Computed values

Q: What does hybrid DFT (HSE06) give for ScInPbCl₆ [P312, #149] (+1% uniaxial strain along [0001])?
A: The theoretical Eg is 4.36 eV.

Task: estimate the hybrid DFT (HSE06) result for AgCuSe₂ [P2₁/c, #14].
Answer: theoretical Eg 0.00 eV

Q: What does DFT (r2SCAN) give for Al₂Ti₂O₇ [C2/c, #15]?
A: The theoretical Eg is 4.02 eV.

Q: What does DFT (LDA) give for CoAl6Ge2 [P-6] (-4.5% uniaxial strain along [11-20])?
A: The theoretical Eg is 0.00 eV.

Q: What does DFT (PBEsol) give for β-tungsten oxide (W₁₀O₂₉) (+3.6% shear strain between [001] and [010])?
A: The theoretical Eg is 0.00 eV.

Task: estimate the r²SCAN+rVV10+SOC result for GeCl₃F₃Si [C2/m, #12] (at 4 GPa).
Answer: theoretical Eg 5.29 eV

Task: estimate the DFT (r2SCAN) result for CoNi₄Ru₂Al₄ [P3m1, #156] (+1.5% shear strain between [11-20] and [1-100]).
Answer: theoretical Eg 0.00 eV

Q: What does OFR2 give for W₅Si₃ [I4/mcm, #140]?
A: The theoretical Eg is 0.00 eV.
In experiments on W5Si3 (I4/mcm), the band gap is 0 eV (a metal, no gap).

Q: What does LDA+U give for CsCrP₂S₇ [C2, #5]?
A: The theoretical Eg is 1.62 eV.

Task: estimate the hybrid DFT (HSE06) result for MnCo₂Ge [Fm3̄m, #225] (+2% biaxial strain in the (111) plane, other dimensions held).
Answer: theoretical Eg 0.00 eV
In experiments on unstrained MnCo2Ge (L21 Heusler, Fm-3m), the band gap is 0 eV (metallic, no gap).

Task: estimate the B1WC result for C₇H₉N [C2/c, #15] (at 1.5 GPa).
Answer: theoretical Eg 4.68 eV

Q: What does DFT (r2SCAN) give for Co₄Ga₃Ge [R3̄m, #166]?
A: The theoretical Eg is 0.00 eV.

Task: estimate the MS0 result for Pt3Ni3GeSi2 [I-4m2] (at 6 GPa).
Answer: theoretical Eg 0.00 eV

Task: estimate the B1WC result for K₂Au₂ZrTe₄ [C222, #21] (C222 order with 100% unlike pairs).
Answer: theoretical Eg 1.73 eV

Q: What does evGW@r²SCAN give for AlGa₃S₄Br₄ [Cm, #8]?
A: The theoretical Eg is 5.03 eV.

Task: estimate the optB88-vdW result for C₈H₆S₂ [P2₁/c, #14].
Answer: theoretical Eg 2.62 eV